DFT results

[r2SCAN meta-GGA] GdRhC6 (R-3m): volume per atom = 11.7 Å^3/atom
[r²SCAN+U+rVV10] Sr2FeO3I (I4mm): mass density = 4.96 g/cm3, formation energy ΔEcp relative to the most competing phases = 51 meV atom⁻¹
[HSE06 hybrid DFT] Ba9Hf7O21(OH)4 (P1): E_f = -3.08 eV per atom
[GGA-PBE] titanite-type CaAlTaO5: E_f = -3.04 eV per atom
[GGA-PBE] HoHg2 (P6/mmm) (remark: 4f moments left out): magnetic moment per atom = 0.00 μB/atom
[r2SCAN meta-GGA] La3WN5 (I4/mcm): formation energy ΔEcp relative to the most competing phases = -4 meV atom⁻¹
[r²SCANh] MnVF6 (R-3): theoretical energy band gap = 1.69 eV
[r2SCAN meta-GGA] GdNi2As2 (P4/nmm): E_f = -0.85 eV per atom
[r2SCAN meta-GGA] TmIrPd8 (P4/m): volume per atom = 15.5 Å^3/atom
[r2SCAN meta-GGA] AgMgZnF7 (P1): magnetic moment per atom = 0.00 μB/atom
[r2SCAN meta-GGA] LuScFe3Co (R-3m): mass density = 8.25 g/cm3, formation energy ΔEcp relative to the most competing phases = 3 meV atom⁻¹, cohesive energy = 4.71 eV per atom, density of states at the Fermi level = 0.29 per eV per atom
[r²SCAN+U] NaVSi2O6 (C2/c): volume per atom = 10.7 Å^3/atom [measured: volume 10.70 Å³/atom (diffraction)]
[HSE06+D3] Hg3Xe (P6_3/mmc): magnetic moment per atom = 0.00 μB/atom
[r2SCAN meta-GGA] BaSr2WO6 (R3): theoretical energy band gap = 3.51 eV
[r2SCAN meta-GGA] Mn2FeAs (Cmcm): mass density = 7.04 g/cm3, cohesive energy = 3.74 eV per atom, density of states at the Fermi level = 0.215 per eV per atom
[r²SCAN+rVV10] Sr2As2O7 (C2/m): theoretical energy band gap = 4.29 eV
[r2SCAN meta-GGA] KFeMo2O8 (P-3m1): mass density = 3.49 g/cm3, cohesive energy = 5.37 eV per atom [measured: KFeMo2O8 (P-3c1): density 3.36 g/cm³ (directly measured density)]
[r2SCAN meta-GGA] TiCr2H6 (I4/mmm): highest magnetic moment on any atom = 2.53 μB, magnetization = 1.12 T, magnitude of the spin polarization at the Fermi level = 10 %, energetic preference for ferromagnetism over the lowest-lying alternative ordering = 60 meV per magnetic atom
[r2SCAN meta-GGA] ScPdGa4 (Cmcm): magnetic moment per atom = 0.00 μB/atom
[PBEsol+DMFT at 600 K with U = 6.4 eV, paramagnetic] BiI3-type CrCl3, u: 6.4, double counting: following, kelvin: 600: DMFT spectral gap in the paramagnetic state = 2.0 eV, largest screened local moment along one axis from paramagnetic DMFT = 3.1 μB, maximum DMFT instantaneous local moment √⟨m_z²⟩ = 3.22 μB [measured: CrCl3 (R-3): optical gap 1.76 eV (single crystal, low-temperature absorbance)]
[r²SCAN+U] Na2CoO3 (C2/m): E_f = -1.40 eV per atom
[HSE06 hybrid DFT] CuBF4 (Cmcm): theoretical energy band gap = 3.78 eV
[r2SCAN meta-GGA] Ta3Os3BeSi2 (P-62m): magnetic moment per atom = 0.00 μB/atom
[r²SCAN+D4] GeAs (P6_3mc): mass density = 5.31 g/cm3, formation energy ΔEcp relative to the most competing phases = 81 meV atom⁻¹, density of states at the Fermi level = 0.12 per eV per atom [measured: GeAs (tetragonal high-pressure phase (distorted NaCl), quenched, I4mm): density 6.1 g/cm³ (X-ray density)]